Mg3ZnO4 (Pm-3m) was studied in GW (G0W0@PBE), where its calculated E_gap equals 4.46 eV. Within PBE+D3, rhombohedral S3 Sb2 (R-3m) (ε_biax = -1.5% in the (0001) plane) is found to have a calculated Eg^dir of 0.287 eV. Experiment gives unstrained S3 Sb2 (Pnma) a smallest direct gap of 1.72 eV (single crystal, optical absorption). rhombohedral ordered Ba0.5Sr0.5ZrO3 (R3m) (ε_biax = +1.5% in the (0001) plane) was studied in PBEsol, where its me* equals 0.58 m0. orthorhombic ordered SnS0.5Se0.5 (Pmm2) was studied in vdW-DF-C09, where its volume equals 26.0 Å3/atom. MgZnO2 (P4/mmm) was studied in GW (G0W0@PBE), where its calculated E_gap equals 3.36 eV. Experiment gives Mg0.5Zn0.5O (alloy) a band gap of 4.5 eV (film). Within r2SCAN, a 2D sheet of tin cadmium sulfide (SnCdS2) is found to have a harmonic mean of the directional hole effective masses of 0.613 m0. Within PET-OMat-S (machine-learned potential), tetragonal Ge1 Sb2 Se2 Te2 (I-4m2) is found to have an enthalpy of formation of -0.07 eV/atom. spinel CdY2Se4 (Fd-3m) (+2.25% [110]/[001] shear strain) was studied in HSE06@PBE, where its calculated Eg^dir equals 1.434 eV. orthorhombic ordered Cd0.25Zn0.75O (Amm2) (ε_biax = -1% in the (001) plane) was studied in PET-OMAD-S (machine-learned potential), where its volume equals 12.7 Å3/atom. Within RPBE, C15 SrPd2 is found to have a minimum optical phonon frequency ω_min at the Γ point (imaginary modes negative) of 74.24 cm-1. Within r2SCAN, tetragonal Cu1 Ge1 O2 (P4/nmm) is found to have a volume of 14.0 Å3/atom. cubic perovskite PbTiO3 (Pmmm prior to relaxation) was studied in PBE, where its enthalpy of formation equals -2.25 eV/atom. Experimentally, PbTiO3 (macedonite, P4mm) has a formation enthalpy of -1198.7 kJ/mol (298.15 K). LaScAl2O6 (R32) was studied in SevenNet-0 (machine-learned potential), where its volume equals 10.5 Å3/atom. Within PET-OMAD-S (machine-learned potential), WGeSi (Cmcm) (+1.6% uniaxial strain along [100], other dimensions held) is found to have a strain energy of 4.541 meV per atom and a uniaxial stress σ (positive in tension) of 6.295 GPa. MnSbO3 (P4mm) was studied in rev-vdW-DF2, where its enthalpy of formation equals -1.46 eV/atom. Within SevenNet-0 (machine-learned potential), hexagonal C2 Ge1 Zn1 Zr4 (P-6m2) (under uniaxial strain of -2.4% in the [11-20] direction) is found to have a volume of 17.0 Å3/atom. Within GW (G0W0@PBE), gallium nitride (GaN) is found to have a calculated Eg^dir of 2.750 eV. In experiments on it, the band gap is 3.4 eV (hexagonal). trigonal ordered Nb0.5Ta0.5N (P-3m1) was studied in PBE, where its minimum optical phonon frequency ω_min at the Γ point (imaginary modes negative) equals 170.7 cm-1. tetragonal BaMnPb2 intermetallic (I4/mmm) was studied in MACE-MPA-0 (machine-learned potential), where its elastic modulus C11 equals 41.95 GPa, its elastic modulus C12 equals 22.08 GPa, its elastic modulus C13 equals 26.78 GPa, its elastic modulus C33 equals 47.33 GPa and its elastic modulus C44 equals -1.61 GPa. FeCoPd (P3m1) was studied in r2SCAN, where its density of states within about 0.2 eV of the Fermi energy equals 0.953 states/eV per atom, its average band velocity magnitude at EF equals 2.887 10⁵ m/s, its near-EF spin polarization equals -73.08 % and its maximum site-projected spin moment equals 3.019 μB. Within PBEsol, hexagonal C1 Cr1 N1 Ru1 (P-6m2) is found to have a density of states within about 0.2 eV of the Fermi energy of 0.619 states/eV per atom. Within PBE, orthorhombic ordered LiGa0.5Al0.5O2 (C2221) (ε_biax = +1% in the (001) plane) is found to have a me* of 0.45 m0. tetragonal vanadium niobium oxide (VNbO4) (P-4m2) (with the lattice vectors of LuNbO4) was studied in PBEsol, where its density of states within about 0.2 eV of the Fermi energy equals 0.379 states/eV per atom and its near-EF spin polarization equals 87.98 %. trigonal titanium oxide (TiO2) (P3121) (under uniaxial strain of -0.5% in the [0001] direction) was studied in PBE, where its volume equals 20.1 Å3/atom. Measurements on unstrained TiO2 (P42/mnm) find a volume of 10.38 Å³/atom (diffraction). orthorhombic ordered W0.5Mo0.5Ni (Pmm2) (ε_biax = +1.6% in the (100) plane) was studied in LDA (remark: doubtful), where its average band velocity magnitude at EF equals 3.272 10⁵ m/s. Within PBEsol, a sheet of PbCl2 is found to have a mean in-plane stiffness (2D Young's modulus) of 15.79 N/m. cubic RuRh intermetallic (Pm-3m) was studied in PBE, where its density of states within about 0.2 eV of the Fermi energy equals 2.235 states/eV per atom, its average band velocity magnitude at EF equals 2.779 10⁵ m/s, its near-EF spin polarization equals -8.45 %, its maximum site-projected spin moment equals 0.186 μB and its total energy with respect to the CuPt structure type equals 463.6 meV per atom. hexagonal scandium vanadium indium oxide (Sc2V3InO9) (P63cm) was studied in PBE+U, where its unit cell dimension a equals 5.891 Å and its c equals 12.00 Å. Within MACE-MPA-0 (machine-learned potential), Au is found to have a K0 of 135 GPa. In the lab, it shows a bulk modulus of 173.5 GPa (single crystal, from literature single-crystal elastic constants). monoclinic Br3 Nb1 O1 (C2/m) was studied in rVV10, where its minimum optical phonon frequency ω_min at the Γ point (imaginary modes negative) equals 31.26 cm-1. Within PET-OMat-S (machine-learned potential), tetragonal yttrium ruthenium iron silicide (Y2RuFeSi2) (P-4m2) is found to have a Hill shear modulus of 51.88 GPa, a Young's modulus (Voigt–Reuss–Hill average) of 131.1 GPa, an elastic modulus C11 of 186.1 GPa, an elastic modulus C12 of 56.36 GPa, an elastic modulus C13 of 61.27 GPa and an elastic modulus C33 of 117.6 GPa. Within revPBE, cubic calcium cadmium nickel oxide (CaCdNi4O8) (F-43m) is found to have a total magnetic moment per atom of 0.28 μ_B/atom.